DFT results

At the DFT (PBE) level, face-centered cubic cobalt metal shows an elastic constant C12 of 177.2 GPa, an elastic constant C44 of 149.5 GPa, a largest spin moment on one atom of 1.701 μB, a Poisson's ratio (Hill average) of 0.293, a longitudinal speed of sound in a polycrystal of 6.330 km/s and a transverse speed of sound in a polycrystal of 3.425 km/s. When Co (Fm-3m) is measured, the C12 is 160 GPa (298 K), the C44 is 92 GPa (298 K) and the Poisson's ratio is 0.337 (β (fcc), 298 K). When Co (P63/mmc) is measured, the transverse speed of sound is 3000 m/s. When Co (cubic close-packed (fcc), nanocrystalline, Fm-3m) is measured, the ordered moment is 1.8 μB (film, 21.6 nm, for Co, 300 K, SQUID magnetometry). When Co (hcp, P63/mmc) is measured, the longitudinal speed of sound is 5798 m/s, or 5.798 km/s (polycrystal).
According to DFT (PBEsol), fcc nickel has an elastic constant C12 of 184.3 GPa, an elastic constant C44 of 148.7 GPa, a largest spin moment on one atom of 0.604 μB, a Poisson's ratio (Hill average) of 0.296, a longitudinal speed of sound in a polycrystal of 6.294 km/s and a transverse speed of sound in a polycrystal of 3.385 km/s. In the lab, it shows a C12 of 154.9 GPa (fcc, 298 K), a C44 of 124.2 GPa (fcc), an ordered moment of 0.62 μB (for Ni, neutron scattering), a Poisson's ratio of 0.31 (fcc, 298 K), a longitudinal speed of sound of 5.83 km/s and a transverse speed of sound of 2.96 km/s (polycrystal, 293 K).
According to DFT (PBEsol), full-Heusler VMn2Si has an elastic constant C12 of 173.9 GPa, an elastic constant C44 of 160.3 GPa, a largest spin moment on one atom of 0.484 μB, a Poisson's ratio (Hill average) of 0.264, a longitudinal speed of sound in a polycrystal of 7.848 km/s and a transverse speed of sound in a polycrystal of 4.446 km/s.
According to DFT (PBEsol), VNiSi [F-43m] has an elastic constant C12 of 141.5 GPa, an elastic constant C44 of 92.70 GPa and a largest spin moment on one atom of 0.742 μB.
According to DFT (PBE), Co2Si (dicobalt silicide) [Fm-3m] has an elastic constant C12 of 138.7 GPa, an elastic constant C44 of 33.09 GPa and a largest spin moment on one atom of 0.284 μB.
According to DFT (PBEsol), α-elemental iron has an elastic constant C12 of 173.4 GPa, an elastic constant C44 of 122.5 GPa, a largest spin moment on one atom of 2.225 μB, a Poisson's ratio (Hill average) of 0.304, a longitudinal speed of sound in a polycrystal of 6.473 km/s and a transverse speed of sound in a polycrystal of 3.432 km/s. Measurements on it find a C12 of 141 GPa (α, single crystal), a C44 of 116 GPa (bcc, 250 K), an ordered moment of 2.18 μB (for Fe, spin moment, 3d plus 4s, neutron diffraction), a Poisson's ratio of 0.28 (α, bcc), a longitudinal speed of sound of 5950 m/s (293 K) and a transverse speed of sound of 3220 m/s, or 3.22 km/s.
According to DFT (PBE), MnPtSb [F-43m] has an elastic constant C12 of 97.04 GPa, an elastic constant C44 of 37.41 GPa, a largest spin moment on one atom of 3.873 μB, a Poisson's ratio (Hill average) of 0.379, a longitudinal speed of sound in a polycrystal of 3.821 km/s and a transverse speed of sound in a polycrystal of 1.688 km/s. As measured, it has an ordered moment of 4.02 μB (half-Heusler, for Mn, spin moment only, XMCD sum rules).
According to DFT (PBE), cubic chromium(III) nitride (remark: not the ground state) has an elastic constant C12 of 113.4 GPa, an elastic constant C44 of 88.97 GPa, a largest spin moment on one atom of 2.414 μB, a Poisson's ratio (Hill average) of 0.279, a longitudinal speed of sound in a polycrystal of 7.407 km/s and a transverse speed of sound in a polycrystal of 4.100 km/s. In the lab, it shows an ordered moment of 2.4 μB (for Cr, in the orthorhombic phase below the Néel point, by neutron diffraction). In the lab, CrN (Fm-3m) shows a Poisson's ratio of 0.22 (film).
At the DFT-LDA level, B2 CoFe shows an elastic constant C12 of 199.7 GPa, an elastic constant C44 of 150.7 GPa, a largest spin moment on one atom of 2.676 μB, a Poisson's ratio (Hill average) of 0.315, a longitudinal speed of sound in a polycrystal of 6.395 km/s and a transverse speed of sound in a polycrystal of 3.321 km/s. Experimentally, it has an ordered moment of 2.9 μB (for Fe, ordered alloy, neutron diffraction and magnetometer).
According to DFT (PBE), MoCoSi [F-43m] has an elastic constant C12 of 153.7 GPa, an elastic constant C44 of 85.02 GPa, a largest spin moment on one atom of 0.444 μB, a Poisson's ratio (Hill average) of 0.324, a longitudinal speed of sound in a polycrystal of 6.648 km/s and a transverse speed of sound in a polycrystal of 3.393 km/s.
At the DFT (PBEsol) level, half-Heusler MnPdSb shows an elastic constant C12 of 101.5 GPa, an elastic constant C44 of 36.04 GPa, a largest spin moment on one atom of 3.835 μB, a Poisson's ratio (Hill average) of 0.393, a longitudinal speed of sound in a polycrystal of 4.223 km/s and a transverse speed of sound in a polycrystal of 1.771 km/s. When it is measured, the ordered moment is 3.95 μB (half-Heusler, for Mn, spin moment only, XMCD sum rules).
At the DFT (PBE) level, L12 Fe3Ge shows an elastic constant C12 of 155.4 GPa, an elastic constant C44 of 107.4 GPa, a largest spin moment on one atom of 2.176 μB, a Poisson's ratio (Hill average) of 0.329, a longitudinal speed of sound in a polycrystal of 5.727 km/s and a transverse speed of sound in a polycrystal of 2.893 km/s. When it is measured, the ordered moment is 2.2 μB (for Fe, magnetization and Mossbauer spectroscopy).
According to DFT (PBEsol), CoCuAl [P3m1] has an elastic constant C12 of 114.2 GPa, an elastic constant C13 of 83.68 GPa, an elastic constant C33 of 284.8 GPa, an elastic constant C44 of 57.56 GPa, a largest spin moment on one atom of 0.995 μB and a Drude plasma energy (mean over directions) of 4.911 eV.
According to r2SCAN meta-GGA, Heusler MnNi2Sn [Fm-3m] has an elastic constant C12 of 142.2 GPa, an elastic constant C44 of 94.17 GPa, a largest spin moment on one atom of 3.848 μB and a Poisson's ratio (Hill average) of 0.361.
At the DFT (PBEsol) level, NiPd [P4/nmm] shows an elastic constant C12 of 132.6 GPa, an elastic constant C13 of 185.5 GPa, an elastic constant C33 of 250.6 GPa, an elastic constant C44 of 118.6 GPa, a largest spin moment on one atom of 0.765 μB and a Drude plasma energy (mean over directions) of 5.994 eV.
According to DFT (PBEsol), infinite-layer CaFeO2 [P4/mmm] has an elastic constant C12 of 89.40 GPa, an elastic constant C13 of 57.95 GPa, an elastic constant C33 of 170.8 GPa, an elastic constant C44 of 60.50 GPa, a largest spin moment on one atom of 2.553 μB and a Poisson's ratio (Hill average) of 0.230.